DFT results

DFT-LDA run on Ba2ZrPdO6 (Fm-3m, no. 225) (remark: doubtful) finished: mean clamped-ion dielectric constant = 6.777, isotropically averaged refractive index n(λ → ∞) = 2.603
r²SCAN+SOC run on Au2AgZn (P4/mmm, no. 123), 3 GPa finished: mean atomic volume = 16.0 A^3/atom
DD-PBE0 run on Pb2SeTe (C2/m) finished: theoretical bandgap = 0.74 eV; vs measured: PbSe0.5Te0.5 (alloy, Fm-3m): band gap 0.3 eV (300 K, optical gap)
GGA-PBEsol run on ordered K3AuSe1.5S0.5 (R3, no. 146) finished: static dielectric constant = 7.0
GGA-PBEsol run on CsRbGeBr3Cl (I4mm, no. 107) finished: mean atomic volume = 35.8 A^3/atom
HSE12s run on hcp Ru (P63/mmc, no. 194) finished: D(E) averaged from about 0.2 eV below to about 0.2 eV above EF = 0.625 states/eV per atom, average vF = 8.899 10⁵ m/s
HISS run on A15 V3Sb finished: frequency of the lowest Γ-point optical mode (negative values denote imaginary frequencies) = 100.7 cm-1
r²SCAN run on NiCu2 (P-3m1, no. 164) finished: resistivity–mean free path product in the basal plane = 6.356 10⁻¹⁶ Ω m², ρλ along the c-axis = 9.653 10⁻¹⁶ Ω m²